DFT results

formula	symmetry	system	experiment	functional	volume [Å3/atom]
orthorhombic MnCoB4	Pmm2	(001) in-plane biaxial strain of +2.4%	-	CHGNet 0.3.0 (machine-learned potential)	8.1
TiTaSi2	R-3m	-	-	LAK	17.0
ZnSiN2	R3m	-	-	PBE+D3(BJ)	10.5
tetragonal LiBiO2	P4mm	-	LiBiO2 (Ibam): volume 14.51 Å³/atom (diffraction)	PBE+D3(BJ)	13.8
tetragonal LaFePtGe2	I-4m2	(001) in-plane biaxial strain of +1.5%	-	PBE	19.4
orthorhombic ordered Ta0.5Nb0.5N	Imm2	-	-	r2SCAN	10.8
C40 TiSi2	P6222	-	TiSi2 (Fddd): volume 14.14 Å³/atom (diffraction)	PBEsol	13.9
rhombohedral BiAlO3	R3m	(0001) in-plane biaxial strain of +1.5%	-	PBEsol	11.4
tetragonal InLiO	P4/mmm	-	-	PW91	14.0
tetragonal ordered Hg0.5Zn0.5Te	P-4m2	(110) in-plane biaxial strain of +3%	-	PBE	33.7
orthorhombic Ca2MgCdN2I2	Cmm2	-	-	PBEsol+D3	25.1
rhombohedral La2ScAlO6	R-3	(0001) in-plane biaxial strain of +2%	-	PBEsol	12.2
B2 TiRu	Pm-3m	-	volume 14.42 Å³/atom (diffraction)	PBE	14.6
tetragonal BaRhAgAs2	I-4m2	(001) in-plane biaxial strain of -3%	-	PBEsol	21.6
Ruddlesden-Popper Ba2ZrO4	I4/mmm	-	volume 17.16 Å³/atom (diffraction)	CHGNet 0.3.0 (machine-learned potential)	17.6
tetragonal Sr2ZrPbO6	P4/mmm	-	-	MACE-MPA-0 (machine-learned potential)	15.2
orthorhombic NbAg	Pmma	-	-	PBEsol	16.9
cubic SrTl	Pm-3m	-	volume 32.58 Å³/atom (diffraction)	r2SCAN+D3(BJ)	32.8
AgAu2	Cmcm	+1% biaxial strain in the (001) plane	-	EAM (force field)	16.9
HfZr3O8	Cmmm	-	-	MACE-MPA-0+D3(BJ) (machine-learned potential)	13.0
ScFe6Ge6	P6/mmm	no spin	ScFe6Ge6 (P6/mmm): volume 13.66 Å³/atom (diffraction)	r2SCAN	12.9
zinc-blende BeSe	F-43m	+2% uniaxial strain along [110]	-	GFN1-xTB (tight binding)	17.2
trigonal HfTiPtSe6	P3m1	(0001) in-plane biaxial strain of +4.5%	-	PBE+D3(BJ)	23.1
monoclinic ordered RuGe0.5Si0.5	P21	pressure: 4.5 GPa	-	LDA	13.0
orthorhombic Nb2WTaO8	Pmmm	-	-	PBEsol	11.5
trigonal ZrV2N3	P-3m1	-	-	PBEsol	9.5
orthorhombic ordered W0.25Mo0.75N	Fmm2	-	-	PBE	10.1
monoclinic GaAlO3	Cm	(001) in-plane biaxial strain of +0.75%	-	PBEsol	10.1
tetragonal RuO2	P42/mnm	pressure: 9 GPa	RuO2 (P42/mnm) at ambient pressure: volume 10.46 Å³/atom (diffraction)	PET-OMat-S (machine-learned potential)	10.3
cubic ZrO2	Fm-3m	at 9 GPa	ZrO2 (Fm-3m) at ambient pressure: volume 11.34 Å³/atom (diffraction)	PBE	10.7
trigonal HfSiO4	P-3m1	-	HfSiO4 (I41/amd): volume 10.73 Å³/atom (diffraction)	WC	22.5
hexagonal PbTe	P63/mmc	-	PbTe (Fm-3m): volume 29.18 Å³/atom (diffraction)	PBE	35.8